Computed values

beta-gallium monoselenide [P6₃/mmc] by r²SCAN+D3(BJ) => volume per atom 24.5 Å^3/atom [experimental value: volume = 24.13 Å³/atom (diffraction)]
GeBi₂Te₄, two-dimensional crystal, in-plane strain ε_xx = ε_yy = +1% by PW91 => electron affinity χ 4.28 eV
In2GaTe3 [Immm], (100) surface, 8.7 Å film by r2SCAN meta-GGA => density of states within about 0.2 eV of the Fermi energy 0.406 states/eV per atom
tetragonal Ti₂Nb₂CN₃ [I4/mmm] by DFT-LDA => volume per atom 9.9 Å^3/atom